Within DFT-LDA, a sheet of PtCdSb3 (I4mm) (3 layers) (remark: doubtful) is found to have a work function of 4.5 eV. Within DFT-LDA, the ordered ZnS₀.₅Se₀.₅(11-20) surface (P3m1, #156) (film thickness 7.7 Å) is found to have an ionization energy of 6.1 eV. The (100) surface of ScNbSi2 (Pmn21) (3.7 Å film) was studied in MS2, where its electron affinity equals 4.1 eV. Within SevenNet-l3i5 (machine-learned potential), a neutral N vacancy (site 2 of 4) in YInSc4N6 (Cmmm) (24-atom cell, from the pure elements) is found to have a formation energy of 1.8 eV. Sc4AsP3 (Pm-3m) was studied in DFT-LDA, where its bulk modulus equals 107 GPa. The (10-10) surface of TiNbC2 (R-3m) (5.4 Å film) was studied in GGA-PBEsol, where its work function equals 4.1 eV. An ultrathin sheet of orthorhombic germanium(II) sulfide (Pnma, #62) (N = 2 layers) was studied in DFT-LDA, where its ionization energy equals 5.4 eV. When GeS (orthorhombic layered, Pnma) is measured, the ionisation energy is 5.74 eV (XPS). Within DFT-LDA, an ultrathin sheet of I-copper tungsten sulfide (1-layer) (remark: doubtful: it includes the strain energy of another functional's geometry) is found to have a formation energy of -0.5 eV/atom. ordered Hf₀.₅Ti₀.₅O₂ (I4₁md, #109) was studied in GGA-PBE, where its formation energy equals -3.3 eV/atom. When HfTiO4 (orthorhombic alpha-PbO2 type, disordered, Pbcn) is measured, the formation enthalpy is -2034 kJ/mol, or -3.513 eV/atom (powder, 298 K, oxide-melt solution calorimetry with tabulated oxide enthalpies). An ultrathin sheet of MoSeTe (P-3m1, #164) (1-layer) was studied in DFT-LDA (remark: doubtful: it includes the strain energy of another functional's geometry), where its formation energy equals -0.4 eV/atom. the RuRh(11-20) surface (R-3m, #166) (film thickness 4.0 Å) was studied in PET-OMat-S (machine-learned potential), where its surface energy equals 2.6 J/m2. Within RPBE, MoW₂O₉ (P-3m1, #164) (remark: doubtful: the cell and its end members may not have kept one structure) is found to have an energy of mixing from WO3 and MoO3 in the Pm-3m structure of 0.446 meV/atom. Within MACE-MPA-0 (machine-learned potential), Ti₁₂AlIn₃N₄ (Im-3m, #229) is found to have a volume of 15 Å³/atom. Li2Na5AgO4 (C2/m) was studied in GGA-PBE, where its volume equals 15 Å³/atom. A (100) slab of rammelsbergite (nickel diarsenide) (Pnnm, #58) (film thickness 7.0 Å) was studied in GGA-PBEsol, where its calculated band gap equals 0.0 eV. As measured, bulk NiAs2 (β, rammelsbergite, marcasite type, Pnnm) has a band gap of 0.05 eV (ceramic, thermal gap, approximate, from data at 400-500 K, resistivity vs temperature). Within GGA-PBE, InGaNAs (P3m1, #156) is found to have a lattice constant a of 3.710 Å, a lattice constant c of 6.617 Å, a density of 5.756 g/cm³, a mean distance to the nearest neighbour of 2.278 Å and a shortest distance between two atoms of 2.189 Å.